compound & symmetry & system & method & remark & result & observed \\
\hline
Ge3SSeTe & - & In dopant on a Ge site (In_Ge) (next to 3 Se) in a sheet, on 1 of 12 sublattice sites & LDA & doubtful & work function Φ 5.92 eV & - \\
Ti3InO6 & R3 & - & LDA & - & D(E) averaged from about 0.4 eV below to about 0.4 eV above E_F 0.696 states/eV per atom; spin polarization near the Fermi level 22.93 %; largest local spin magnetic moment μ_spin 0.530 μB & - \\
ordered InSe0.5S0.5 & R3m & sheet, 3-layer-thick film & HSE06@PBE & - & computed minimum direct energy gap 1.587 eV & - \\
CsCl-type CsI(110) slab & - & t_film = 13.2 Å & HSE06@PBE & - & computed band gap E_g 4.23 eV & bulk CsI (Pm-3m): band gap 6.4 eV (host lattice of activated phosphor) \\
NbP(11-20) slab & P-6m2 & t_film = 4.9 Å & PBEsol & - & work function Φ 4.38 eV & - \\
Hf3S3Te2Se & - & sheet & revTPSS & - & E_vac − E_VBM 5.09 eV & - \\
GeP & C2/m & sheet, 3-layer-thick film & PBE+D3(BJ) & - & directionally averaged hole effective mass (harmonic mean) 0.289 m0 & - \\
GaAl3P3As & Pmm2 & Hg substituting for Ga, 1 in 4 & PBEsol & - & computed largest gap near E_F 1.138 eV; computed HOMO-LUMO energy gap ΔE_HL 0.000 eV & - \\
MgZnH4Se2O10 & P-1 & - & PBE & - & CBM effective mass 0.52 m0 & - \\
In3PAsSb & Cm & - & PET-OMAD-S (machine-learned potential) & - & Debye temperature Θ_D from the average sound velocity 227.7 K & - \\
rutile-type ZrO2 & P4_2/mnm & - & PBE & - & atomic volume 13.1 A^3/atom & ZrO2 (P21/c): volume 11.72 Å³/atom (diffraction) \\
WMoTe4 & Pmn21 & sheet, 2 layers & PBE+D3(BJ) & - & average nearest-neighbour interatomic distance 2.740 angstrom; thickness t measured between outermost atomic centres 10.99 angstrom; avg. interlayer spacing 6.834 angstrom & - \\
Ni2SbTe2 & P6_3/mmc & - & PBE & - & formation enthalpy -0.27 eV/atom & - \\
Cu3TeS3Cl & R3m & - & PBE+D3 & - & computed largest gap near E_F 0.878 eV; computed HOMO-LUMO energy gap ΔE_HL 0.878 eV & - \\
InGaZnO4 & R3m & Cd dopant on a Ga site (Cd_Ga), on 1 of 4 sublattice sites & LDA & doubtful: it includes the strain energy of another functional's geometry & ΔE_sub 4.02 eV & - \\
ordered Ge0.375Si0.625 & Pm & neutral missing Ge atom (v_Ge) (site 1 of 3), in the germanium-rich limit, using a cell of 32 atoms & SevenNet-l3i5 (machine-learned potential) & doubtful: a label or description may not fit the structure that was computed & E_f 2.03 eV & - \\
hexagonal Fe3Sn & - & - & PBE & - & D(E) averaged from about 0.4 eV below to about 0.4 eV above E_F 0.678 states/eV per atom; spin polarization near the Fermi level -21.48 %; largest local spin magnetic moment μ_spin 2.440 μB & ordered moment 2.27 μB (D0_19, for Fe, 77 K) \\
MoRe3S4Te4 & R3m & Sb dopant on a Mo site (Sb_Mo), on 1 of 4 sublattice sites & PBEsol & - & D(E) averaged from about 0.4 eV below to about 0.4 eV above E_F 0.280 states/eV per atom & - \\
TiTaC2 & R-3m & neutral antisite Ta on the Ti sublattice (Ta_Ti), supercell size: 28 atoms, reference: pure elements & PBEsol & - & E_f 0.55 eV & - \\
WMoGe2Si2 & Amm2 & - & PET-OMat-S (machine-learned potential) & - & Voigt–Reuss–Hill shear modulus 137.5 GPa; Hill-averaged Young's modulus 329.0 GPa & - \\
ordered Hf0.5Ti0.5C(10-10) slab & R-3m & t_film = 3.7 Å & PBE & - & computed band gap E_g 0.42 eV & - \\
In3GaTe2Se2 & P3m1 & neutral native Ga interstitial (Ga_i), supercell of 32 atoms & r2SCAN+D3(BJ) & - & max. displacement of host atoms 0.178 angstrom & - \\
In2PAs & I-42d & (110) surface, 8.6 Å film & PBE & - & average nearest-neighbour interatomic distance 2.584 angstrom; film thickness measured between the outermost atomic centers 7.024 angstrom; closest atom–atom distance 2.547 angstrom & - \\
Al5InGa2N8 & Cm & - & PBEsol & - & directionally averaged hole effective mass (harmonic mean) 0.602 m0; mixing energy relative to In3GaN4 and Al3GaN4 in the Pm structure 24.62 meV per atom & - \\
monoclinic InSe & C2/m & - & HSE06@PBE & - & computed minimum direct energy gap 1.879 eV & InSe (rhombohedral, R3m): smallest direct gap 1.35 eV \\
Cs3CuO & P6_3/mmc & N dopant on an O site (N_O), on 1 of 6 sublattice sites & PBEsol & - & a-axis length 7.810 angstrom; c lattice constant 6.980 angstrom; ⟨d⟩ from the doped site to its 6 NNs 2.861 angstrom; relative change in mean atomic volume 1.260 % & - \\
ordered In0.6Al0.4P(11-20) slab & R3m & t_film = 8.1 Å & PBE & - & E_vac − E_VBM 5.35 eV & - \\
sudburyite (PdSb) & - & Bi dopant on a Sb site (Bi_Sb), on 1 of 16 sublattice sites & PBE & - & D(E) averaged from about 0.4 eV below to about 0.4 eV above E_F 0.470 states/eV per atom & - \\
YSc5N6 & P2/m & neutral Y-on-Sc antisite (site 2 of 3), 24-atom cell, from the pure elements & BLYP & doubtful: it includes the strain energy of another functional's geometry & E_f 1.17 eV & - \\
CdGeSn4S3Se3 & P2/m & - & PET-OMat-S (machine-learned potential) & - & atomic volume 25.0 A^3/atom & - \\
GeSnSSe(11-20) slab & R3m & t_film = 8.0 Å & HSE06@PBE & - & E_vac − E_VBM 4.94 eV & - \\
HfTiC & R3m & - & LDA & - & D(E) averaged from about 0.2 eV below to about 0.2 eV above E_F 0.564 states/eV per atom; mean magnitude of the group velocity on the Fermi surface 3.291 10⁵ m/s & - \\